Calculated properties

Crystal & Space group & Case & Theory & Remark & Result & lab value \\
\hline
PrY₃Cu₈P₈ & I4mm & - & r2SCAN meta-GGA & doubtful: it includes the strain energy of another functional's geometry & energy of mixing from YCu2P2 and PrCu2P2 in the P4/nmm structure -1.986 meV/atom & - \\
Ti₃VMn₄ & P4/mmm & - & MS1 & - & density of states within about 0.4 eV of the Fermi level 1.041 states/eV per atom & - \\
Ga₂Te₅ & I4/m & zinc-on-gallium substitution, 12.5% Zn-doped & HSE06 hybrid DFT & - & calculated widest gap near the Fermi level 1.491 eV; calculated gap between filled and empty levels 0.000 eV & Ga2Te5 (I4/m): smallest direct gap = 1.36 eV (film, optical absorption corrected for scattering) \\
ScAlCl₆ & R3 & sheet, 1-layer-thick film & DFT-LDA & - & electron affinity 4.49 eV & - \\
Ga2AlTe4 & I-42m & - & HISS+SOC & - & density of states within about 0.4 eV of the Fermi level 0.346 states/eV per atom & - \\
Pb₃SnSe₂Te₂ & R3m & neutral tellurium-on-selenium antisite (next to 6 Pb), pure-element reservoirs, 32-atom supercell & DFT-LDA & - & formation energy 0.44 eV & - \\
AgLi₂AsTe₄ & I4̄2m & - & TM & doubtful: it includes the strain energy of another functional's geometry & formation energy -0.26 eV per atom & - \\
ordered Ge₀.₅Si₀.₅O₂ & P4̄2₁m & neutral oxygen monovacancy (next to 2 Ge and 1 Si), simulation box of 24 atoms & r2SCAN meta-GGA & - & mean outward shift of the defect site's first shell of neighbours -0.170 Å; largest shift of a host atom 0.601 Å & - \\
Li₂Ta₅NbO₁₆ & Pc & - & r2SCAN meta-GGA & - & mean electronic relative permittivity 4.768; long-wavelength refractive index (mean over directions) 2.183 & - \\
RbErO2 & R-3m & - & r2SCAN meta-GGA & doubtful & calculated widest gap near the Fermi level 1.528 eV & - \\
Zr3Co2PdAl3 & P-62m & (10-10) surface, 6.0 Å film & DFT (PBEsol) & - & work function 3.65 eV & - \\
Mo₂CoNi₂Si₄ & Imm2 & - & r2SCAN meta-GGA & - & bulk modulus 190 GPa & - \\